Simulation summary

| compound | space group | case | experiment | method | calculated minimum direct energy gap [eV] |
|---|---|---|---|---|---|
| NaInAsH | P63mc | - | - | LDA (VWN) | 0.714 |
| Y2O2Te | I4/mmm, #139 | - | - | HISS | 3.452 |
| C16H4I4P4 | P-1, #2 | at 1.5 GPa | - | vdW-DF-cx | 1.228 |
| beta-GaSe | - | +1% uniaxial strain along [0001], other dimensions held | unstrained GaSe (P63/mmc): smallest direct gap = 1.97 eV (powder, diffuse reflectance) | r2SCAN+D3(BJ) | 1.505 |